First-principles data

PBEsol+U run on beta-aluminum titanate finished: calculated E_g^dir = 3.665 eV
DFT-PBEsol run on Ba4Te3Se (Pm-3m), on the lattice of Ba4PoTe3 (remark: without LO-TO splitting) finished: highest Γ-point phonon frequency = 99 cm^-1
DFT-PBEsol run on HgZnS2 (Cm) finished: wavenumber of the lowest-lying optical phonon at the Brillouin zone centre (negative if imaginary) = 24.73 cm^-1
HISS run on MnAu2Ga (Fm-3m), +2.4% uniaxial strain along [110] (remark: doubtful: the k-mesh, or the interpolation on it, may be too coarse) finished: E_strain = -0.257 meV per atom, tension-positive uniaxial stress = 0.574 GPa
DFT-r2SCAN run on Cs2CaCd2Se4 (C2/m), -2% biaxial strain in the (010) plane finished: E_strain = 3.911 meV per atom, average in-plane stress (σ_xx + σ_yy)/2 (tensile > 0) = -0.986 GPa
DFT-r2SCAN run on BiGaO2S (P4mm) finished: E_f = -1.37 eV/atom
DFT-PBEsol run on Cd3Pt4Ga (I4/mmm) finished: mean atomic volume = 16.1 Å^3/atom
DFT-PBEsol run on TiAlC (P4/nmm) finished: bulk modulus = 157 GPa
OFR2 run on NbIrTiAl (F-43m) (remark: not the ground state) finished: mean atomic volume = 15.6 Å^3/atom
DFT-PBEsol run on CsLaSeTe (R3m) finished: mean atomic volume = 38.1 Å^3/atom
HSEsol+SOC run on chalcopyrite ZnGeP2 (I-42d), -0.5% biaxial strain in the (110) plane finished: mean atomic volume = 19.5 Å^3/atom [experimental value: unstrained ZnGeP2 (I-42d): volume 20.05 Å³/atom (diffraction)]
r2SCAN0 run on rock-salt magnesium telluride (remark: doubtful: it includes the strain energy of another functional's geometry) finished: ΔE relative to the ZB phase = 75.03 meV per atom
DFT (LDA) run on Co4Ti3Fe (Im-3m) (remark: doubtful) finished: E_f = -0.33 eV/atom
DFT-r2SCAN run on NaLi2BiI6 (R3), +3% biaxial strain in the (0001) plane finished: wavenumber of the lowest-lying optical phonon at the Brillouin zone centre (negative if imaginary) = 33.39 cm^-1, average ε_∞ = 4.447, directionally averaged long-wavelength refractive index = 2.109, extraordinary minus ordinary refractive index = -0.021
DFT-PBEsol run on Rb3LuCl6 (R-3) finished: wavenumber of the lowest-lying optical phonon at the Brillouin zone centre (negative if imaginary) = 50.45 cm^-1, average ε_∞ = 2.526, directionally averaged long-wavelength refractive index = 1.589, extraordinary minus ordinary refractive index = 0.010
DFT-r2SCAN run on K2InGaS4 (I-4) finished: conduction-band effective mass = 0.37 m_e
PET-OMAD-S (machine-learned potential) run on MoP (P-6m2) finished: G_H = 111.8 GPa, Young's modulus (Voigt–Reuss–Hill average) = 286.5 GPa, C11 = 301.5 GPa, C12 = 126.4 GPa, C13 = 185.7 GPa, C33 = 427.4 GPa
SevenNet-l3i5 (machine-learned potential) run on TiSn2S6 (C2/m) (remark: doubtful: it includes the strain energy of another functional's geometry) finished: E_f = -0.66 eV/atom
DFT-HSE06 run on Pb4HgSTe4 (R3m) finished: mean atomic volume = 41.9 Å^3/atom
DFT-HSE06 run on InAl2PAs2 (P3m1), -1% uniaxial strain along [0001] finished: calculated E_g^dir = 1.835 eV
PET-OMAD-S (machine-learned potential) run on SnSi4 (C2/m) finished: G_H = 38.57 GPa, Young's modulus (Voigt–Reuss–Hill average) = 98.61 GPa, Poisson's ratio ν_H in the Hill approximation = 0.278, empirically estimated Vickers hardness = 5.825 GPa, aggregate compressional wave velocity V_P = 6.062 km/s, transverse wave speed c_T in a polycrystalline solid = 3.361 km/s
SevenNet-l3i5+D3(BJ) (machine-learned potential) run on BaCa3Se4 (Cmmm) finished: bulk modulus = 47 GPa
HSE06+D3(BJ) run on WReS4 (P-6m2) (remark: doubtful: the run may have ended in a false, metastable or unconverged electronic or spin state) finished: average DOS within approximately ±0.2 eV of the Fermi level = 0.408 states/eV per atom
DFT-PBEsol run on NbZr2TiN4 (Pmm2) finished: wavenumber of the lowest-lying optical phonon at the Brillouin zone centre (negative if imaginary) = 145.0 cm^-1
PBEsol+DMFT run on SrMn2Sb2 (P-3m1) (remark: not the ground state) finished: max. long-lived d moment (PM state) = 3.675 μB, largest instantaneous d-shell magnetic moment = 3.796 μB
PET-MAD-S 1.6 (machine-learned potential) run on SrCuO2 (Cmcm), at 7.5 GPa (remark: without LO-TO splitting) finished: highest Γ-point phonon frequency = 618 cm^-1 [experimental value: SrCuO2 (Cmcm) at ambient pressure: highest zone-centre phonon 580 cm⁻¹ (single crystal, polarized far-infrared reflectivity fit)]
DFT-PBEsol run on In2GaP2Sb (P3m1) finished: lattice parameter a = 4.193 angstrom, unit-cell edge length c = 10.44 angstrom, mass per unit volume = 5.048 g/cm^3, average nearest-neighbor distance ⟨d_NN⟩ = 2.542 angstrom
HISS run on Ta5Au (C2/m) finished: average DOS within approximately ±0.2 eV of the Fermi level = 0.511 states/eV per atom
DFT (LDA) run on TiCoCuIn (F-43m) finished: average DOS within approximately ±0.2 eV of the Fermi level = 0.942 states/eV per atom, mean Fermi velocity ⟨v_F⟩ = 2.383 10⁵ m/s
PET-OMat-S (machine-learned potential) run on Co2HfSi2 (I4/mmm), -2% biaxial strain in the (110) plane (remark: without LO-TO splitting) finished: highest Γ-point phonon frequency = 545 cm^-1
r2SCAN+D3(BJ) run on AgInSnO4 (I-4) (remark: doubtful: it relaxed to a cell whose proportions differ from the given one's by over 8%) finished: hole effective mass (harmonic mean over directions) = 2.794 m_e
DFT-HSE06 run on TiCu5Sb (P4/mmm) finished: E_f = 0.18 eV/atom